{"compound": "YCu2Al5", "space_group": "Immm", "method": "DFT-r2SCAN", "elastic tensor component C11 [GPa]": 181, "elastic tensor component C12 [GPa]": 60.6, "elastic tensor component C13 [GPa]": 53.8, "elastic tensor component C22 [GPa]": 204, "elastic tensor component C23 [GPa]": 61.4, "elastic tensor component C33 [GPa]": 181}
{"compound": "Sc2SeS", "space_group": "R-3m, #166", "method": "DFT-r2SCAN", "E_form [eV per atom]": -1.98}
{"compound": "FrCo5Se8", "space_group": "C2/m, #12", "method": "DFT-r2SCAN", "E_form [eV per atom]": -0.42}
{"compound": "ThSi2-type barium digermanide", "space_group": "I4_1/amd, #141", "method": "DFT-r2SCAN", "zz component of the Ba electric-field-gradient tensor in its principal axis system [×10²¹ V/m²]": -1.19, "EFG asymmetry parameter η at the Ba site": 0.00, "abs(C_Q) for Ba [MHz]": 6.77, "max. NQR freq. (Ba) [MHz]": 3.39, "zz component of the Ge electric-field-gradient tensor in its principal axis system [×10²¹ V/m²]": 12.3, "EFG asymmetry parameter η at the Ge site": 0.86}
{"compound": "V5Sb(PO4)6", "space_group": "P1, #1", "method": "r2SCAN+U", "E_form [eV per atom]": -2.41}
{"compound": "Ba2YCu2InO7", "space_group": "P4/mmm, #123", "method": "DFT-r2SCAN", "bulk/shear modulus ratio": 1.87, "speed of sound (longitudinal) [km s⁻¹]": 5.53, "shear-wave speed c_s [km s⁻¹]": 3.09, "Debye velocity [km s⁻¹]": 3.44, "Debye temperature T_D [K]": 423, "minimum lattice thermal conductivity [W/mK]": 1.1}
{"compound": "Ce3Pd5Si", "space_group": "Imma, #74", "method": "DFT-r2SCAN", "spontaneous magnetization [T]": 0.18, "Fermi-level spin polarization [%]": 38}
{"compound": "lead hydroxybromide", "space_group": "Pnma, #62", "method": "r2SCAN + spin-orbit coupling", "SOC-induced valence-band spin splitting [meV]": 0.00, "linear-in-k valence-band spin-splitting parameter [eV Å]": 0.00, "conduction band spin-splitting energy [meV]": 0.00, "CB spin-splitting coefficient α [eV Å]": 0.00}
{"compound": "Ta2Nb4Si5", "space_group": "Ibam", "method": "DFT-r2SCAN", "tantalum 5d density of states at the Fermi energy per eV per tantalum atom": 0.45, "niobium 4d density of states at the Fermi energy per eV per niobium atom": 0.83, "silicon 3p density of states at the Fermi energy per eV per silicon atom": 0.095}
{"compound": "W9C4", "space_group": "R32, #155", "method": "DFT-r2SCAN", "plasma frequency ω_p [eV]": 3.00, "root-mean-square Fermi velocity [×10⁵ m/s]": 3.38, "ρ_0 × λ [×10⁻¹⁶ Ω m²]": 19.7, "lowest plasma frequency ω_p [eV]": 2.96, "maximum Drude plasma frequency [eV]": 3.02, "ρ × λ (best axis) [×10⁻¹⁶ Ω m²]": 19.6}
{"compound": "YCuTe2", "space_group": "P-42_1m, #113", "method": "DFT-HSE06", "computed bandgap energy [eV]": 1.41, "experimental value": "YCuTe2 (low-temperature trigonal, P-3m1): band gap = 0.6 eV (ceramic)"}
{"compound": "LaCuAlSi2", "space_group": "I-4m2, #119", "method": "DFT-r2SCAN", "absorption cross section per unit volume of a small sphere in water from 400 to 700 nm [μm²/μm³]": 14, "absorption cross section per unit volume of a small sphere in water from 700 to 1350 nm [μm²/μm³]": 4.6}